Ga3PAsSb (space group Cm)
functional: GGA-PBEsol
calculated VBM–CBM gap: 0.35 eV

ordered Ta0.5Nb0.5Ru (space group P4/mmm)
functional: rev-vdW-DF2
calculated VBM–CBM gap: 0.00 eV

InGaN2 (space group P3m1), at 6 GPa
functional: GGA-PBE
calculated VBM–CBM gap: 0.34 eV
experiment: In0.5Ga0.5N (alloy, wurtzite, P63mc): band gap 1.75 eV (film, 295 K, optical absorption)

Mn2IrCu (space group Pmmm), +2.4% [100] uniaxial strain, lateral dimensions fixed
functional: GGA-PBE
calculated VBM–CBM gap: 0.00 eV